Calculated properties

HfMnAs [Pnma, orthorhombic], (210) surface / r²SCAN / vacuum work function 4.0 eV
Mn6Si2B [P-62m, hexagonal] / r²SCAN / E_f -0.3 eV/atom
hafnium tin carbide MAX phase / r²SCAN / ρ_calc 11.69 g/cc / ΔE vs. competing phases -24 meV/atom / cohesive energy (E_coh) 6.73 eV/atom / N(EF) 0.37 per eV per atom; vs measured: density 11.8 g/cm³ (theoretical density from lattice parameters)
Cu2BeSnTe4 [I-42m, tetragonal] / r2SCAN+rVV10 / bulk elastic modulus 56 GPa
Zr3Ag4 [I4/mmm, tetragonal] / r²SCAN / volume 20 A^3/atom
potassium cuprate(III) [Cmcm, orthorhombic] / r²SCAN / volume 17 A^3/atom; vs measured: volume 17.33 Å³/atom (diffraction)
YTh3N [Pm-3m, cubic] / r²SCAN / bulk elastic modulus 80 GPa
CuAl2-type iron distannide, (110) surface / r²SCAN (remark: on the second side of (110), O next to Fe, H to Sn) / kinetic barrier to dissociation of surface-bound H2O with the r2SCAN meta-GGA 0.44 eV / ΔE‡_diss from H2O(g) (r²SCAN) 0.21 eV / r2SCAN TS energy for H2O dissociation relative to the gas-phase molecule and clean surface 0.212 eV
YHf3N4 [Pm-3m, cubic] / r2SCAN+rVV10 / net magnetization 0.0 μ_B/atom
rock-salt strontium sulfide [Fm-3m, cubic] / G0W0 with the Bethe-Salpeter equation (from r2SCAN) (remark: estimated for the indirect exciton, with the direct one at 4.60 eV) / theoretical Eg^opt (G0W0+BSE) 4.07 eV; vs measured: band gap 4.1 eV (298 K)
Nb2NiSi2 [Immm, orthorhombic], (121) surface / r²SCAN (remark: on (121), next to Nb and Ni) / kinetic barrier to dissociation of surface-bound H2 with the r2SCAN meta-GGA 0.06 eV / r2SCAN TS energy for H2 dissociation relative to the gas-phase molecule and clean surface -0.43 eV
CoNi12Ge3 [P4/mmm, tetragonal] / r²SCAN / ρ_calc 9.30 g/cc / ΔE vs. competing phases 16 meV/atom / cohesive energy (E_coh) 4.68 eV/atom / N(EF) 0.61 per eV per atom